Calculations on HfPd2 (space group Fmmm) with PBEsol yield a mean atomic volume of 16.5 Å3/atom.
Calculations on NaAgO2 (space group C2/c) with HSE06 yield a mean atomic volume of 15.3 Å3/atom.
Calculations on Sr4Sb2O (space group I4mm) ((001) in-plane biaxial strain of +2.4%) with r2SCAN yield a mean atomic volume of 31.6 Å3/atom.
With LDA, we obtain for CuAlSnSe4 (space group I-4) a mean atomic volume of 23.5 Å3/atom.
With PBEsol, we obtain for LiSc3Pd4 (space group Im-3m) a mean atomic volume of 16.5 Å3/atom.
Calculations on chalcopyrite-type ZnGeP2 ((110) in-plane biaxial strain of +1%) with HSE06 yield a mean atomic volume of 20.4 Å3/atom. Experimentally, unstrained ZnGeP2 (I-42d) has a volume of 20.05 Å³/atom (diffraction).
With r2SCAN, we obtain for CaHfIrAl (space group F-43m) a mean atomic volume of 17.8 Å3/atom.
With mBEEF, we obtain for Zr2VN (space group Immm) a mean atomic volume of 16.1 Å3/atom.
Calculations on GeSn2Te3 (space group C2/m) with PET-OMat-S (machine-learned potential) yield a mean atomic volume of 30.8 Å3/atom.
With LDA, we obtain for AuAg2 (space group Immm) a mean atomic volume of 16.3 Å3/atom.
With SCAN+rVV10, we obtain for La2AgIn3 (space group P3m1) a mean atomic volume of 27.2 Å3/atom.
With sX-LDA, we obtain for Ag2BiAsO6 (space group C2) a mean atomic volume of 13.0 Å3/atom.
With r2SCAN+rVV10, we obtain for Ti3Ir2NiGa3 (space group P-62m) a mean atomic volume of 14.5 Å3/atom.
With HISS, we obtain for NbV2Ga3 (space group C2/m) a mean atomic volume of 14.5 Å3/atom.
With LDA, we obtain for NaInSe2 (space group P-3m1) ((0001) in-plane biaxial strain of -2%) a mean atomic volume of 22.2 Å3/atom. Experimentally, unstrained NaInSe2 (R-3m) has a volume of 23.79 Å³/atom (diffraction).
Calculations on ScMn2Si2 (space group I4/mmm) with r2SCAN yield a mean atomic volume of 14.7 Å3/atom.
Calculations on Hf2TaNbC4 (space group Pmm2) with HSE06 yield a mean atomic volume of 11.7 Å3/atom.
Calculations on Ag4SnBi (space group P4/mmm) with rMS-RPBEl yield a mean atomic volume of 20.7 Å3/atom.
Calculations on Sc4GeSe2Te (space group P2/m) with optPBE-vdW yield a mean atomic volume of 22.3 Å3/atom.
With PBEsol, we obtain for InGa5P3Sb3 (space group P3m1) (at 2 GPa) a mean atomic volume of 24.2 Å3/atom.
Calculations on AlGaP2 (space group P-4m2) (3:3 superlattice) with PET-OMat-S+D3(BJ) (machine-learned potential) yield a mean atomic volume of 20.2 Å3/atom.
With HSE06, we obtain for Sc2TiGa (space group P4/mmm) a mean atomic volume of 19.8 Å3/atom.
With PBEsol, we obtain for Zn4SSeTe2 (space group Cm) a mean atomic volume of 24.2 Å3/atom.
Calculations on MgCd2Zn2Te5 (space group R3m) with PBEsol+U yield a mean atomic volume of 31.4 Å3/atom.
Calculations on CrHfAs2 (space group P-3m1) ((0001) in-plane biaxial strain of +2%) with N12 yield a mean atomic volume of 17.1 Å3/atom.
Calculations on Ni4In7Sn (space group P-43m) with r2SCAN yield a mean atomic volume of 19.6 Å3/atom.
With BEEF-vdW, we obtain for W5Ag (space group Cmmm) (-1% biaxial strain in the (001) plane) a mean atomic volume of 16.3 Å3/atom.
Calculations on AlTe (space group R3m) (at 2 gigapascals) with PBEsol+D3(BJ) yield a mean atomic volume of 27.3 Å3/atom.
Calculations on HfSc3Co2 (space group Fmm2) with PBEsol yield a mean atomic volume of 17.7 Å3/atom.
Calculations on ZrSn2S6 (space group R-3) with LDA yield a mean atomic volume of 21.6 Å3/atom.
Calculations on InGaS2 (space group R3m) ((0001) in-plane biaxial strain of -3%) with SevenNet-l3i5+D3(BJ) (machine-learned potential) yield a mean atomic volume of 23.0 Å3/atom.
With r2SCAN, we obtain for BeZnSe2 (space group I-42d) a mean atomic volume of 19.8 Å3/atom.